First-principles data

GGA-PBEsol run on Mg2Hg2Se3Te in P3m1 finished: lowest ω_opt(Γ) (< 0 if imaginary) = 19.83 1/cm
r²SCAN run on SrGeF in No. 166 finished: lattice constant a = 4.085 Å, c lattice constant = 25.96 Å, ρ = 4.760 g/cm3, average nearest-neighbor distance = 2.518 Å
GGA-PBEsol run on Ag2PdBa in No. 166 (remark: doubtful) finished: 300 K lattice-scattering resistivity in the basal plane = 16.97 μΩ cm, phonon-induced electrical resistivity in the c direction at 300 K = 74.63 μΩ cm, electron-phonon coupling parameter = 0.457, electronic mean free path at T = 300 K = 7.462 nm
LDA run on TaF4 in No. 139 finished: volume = 12.0 A^3/atom
HSEsol run on ZnPd3Fe2 in No. 123 finished: net magnetization = 1.23 Bohr magnetons per atom
MN12-SX run on Pd2Si in P4/nmm finished: theoretical band gap = 0.00 eV; vs measured: Pd2Si (P-62m): band gap = 0 eV (a metal, no gap)
HISS run on Ga2Ni2RuCuV2 in No. 21 (remark: doubtful: it relaxed to a cell whose proportions differ from the given one's by over 8%) finished: volume = 12.4 A^3/atom
WC run on Ta5Nb3Pt2 in Amm2 (remark: doubtful: it includes the strain energy of another functional's geometry) finished: energy relative to the composition-weighted average of Nb4Pt and Ta4Pt in their Fmmm forms = 2.146 meV/atom
r²SCAN run on Zn2Mg2SSe3 in No. 156, -1% axial strain in the [11-20] direction finished: strain averaged over the two transverse directions = 0.306 %
PET-OMAD-S (machine-learned potential) run on ZnSc2 in No. 139 finished: E_form = -0.23 eV per atom
r²SCAN run on Pt6Fe3ScZr2 in No. 12 finished: mean separation ⟨d⟩ between scandium and its 12 closest neighbors = 2.798 Å, mean separation ⟨d⟩ between zirconium and its 12 closest neighbors = 2.803 Å
r²SCAN run on ZrZnPb2 in P4/mmm, at 1.5 GPa (remark: doubtful) finished: average Fermi velocity = 6.326 10⁵ m/s
vdW-DF-cx run on BN in P-6m2, +1.5% uniaxial strain along [0001], other dimensions held finished: theoretical band gap = 4.19 eV; vs measured: unstrained BN (P-6m2): optical gap = 6.04 eV (deep-UV cryogenic micro-photoluminescence of the exciton)
HSE run on Zn4Co3Rh in No. 123, with the lattice vectors of RhPt3Zn4 (remark: doubtful: the cell isn't fully relaxed) finished: electronic DOS in a window of about ±0.2 eV centered on the Fermi energy = 0.341 states/eV per atom, near-EF spin polarization = -13.84 %, largest single-site spin moment (m_max) = 1.918 μ_B
GGA-PBEsol run on Al2CuCo3 in No. 99, biaxially strained by -3% in the (001) plane finished: volume = 11.2 A^3/atom
BEEF-vdW run on AgLa3N3 in No. 123 finished: E_form = -1.05 eV per atom
evGW0@PBEsol run on SiO2 in No. 87 finished: theoretical lowest direct bandgap = 9.633 eV; vs measured: SiO2 (P42/mnm): optical gap = 8.75 eV (single crystal, 290 K, optical absorption threshold)
vdW-DF-C09 run on MgTl2SiS4 in No. 121 finished: K0 = 37 GPa
LDA run on P2Te5 in No. 12 finished: volume = 27.2 A^3/atom
GGA-PBEsol run on LiO in No. 136, under 6 GPa pressure finished: average electronic part of the relative permittivity = 2.709, n∞ (orientational average) = 1.646, optical anisotropy Δn (ne − no) = -0.157
rSCAN run on B4N3P in No. 6 finished: theoretical band gap = 1.33 eV
HSE run on β-Ta2N (remark: doubtful: it includes the strain energy of another functional's geometry) finished: E_form = -1.04 eV per atom; vs measured: formation enthalpy = -270.7 kJ/mol (298.15 K, combustion bomb calorimetry)
r²SCAN run on Au3BaGe in No. 107 finished: E_form = -0.56 eV per atom
GGA-PBEsol run on Ca3Mg3Ge2O2 in Fmm2 finished: volume = 17.7 A^3/atom
r²SCAN run on Rb2NaInF6 in I4/m, +3.6% biaxial strain in the (110) plane finished: lowest ω_opt(Γ) (< 0 if imaginary) = 18.73 1/cm, average electronic part of the relative permittivity = 2.050, n∞ (orientational average) = 1.432
GGA-PBEsol run on TiBaN2 in No. 129 finished: K0 = 114 GPa
HSE run on ZrMo2N in No. 65, with the lattice vectors of Hf2ZrN (remark: without LO-TO splitting) finished: highest Γ-point phonon frequency = 421 1/cm
LDA run on Mg2SrNSb in No. 123 finished: volume = 19.5 A^3/atom
r²SCAN run on NbRu2 in P63/mmc finished: electronic DOS in a window of about ±0.2 eV centered on the Fermi energy = 0.997 states/eV per atom, isotropically averaged Drude plasma energy = 5.985 eV, bare in-plane plasma frequency ωp,ab = 6.445 eV, ħω_p,c = 4.939 eV, ρ0λ averaged over transport directions = 6.652 10⁻¹⁶ Ω m², resistivity–mean free path product in the basal plane = 5.747 10⁻¹⁶ Ω m²
r2SCAN+D3(BJ) run on HfSeH2 in No. 166 finished: lowest ω_opt(Γ) (< 0 if imaginary) = 43.54 1/cm
r²SCAN run on ZnHg2Mg2S5 in No. 160, biaxially strained by -0.75% in the (11-20) plane finished: theoretical lowest direct bandgap = 0.907 eV
LDA run on ordered GaSb0.5P0.5 in No. 115 (remark: doubtful: it includes the strain energy of another functional's geometry) finished: energy relative to the composition-weighted average of GaP and GaSb in their F-43m forms = 72.42 meV/atom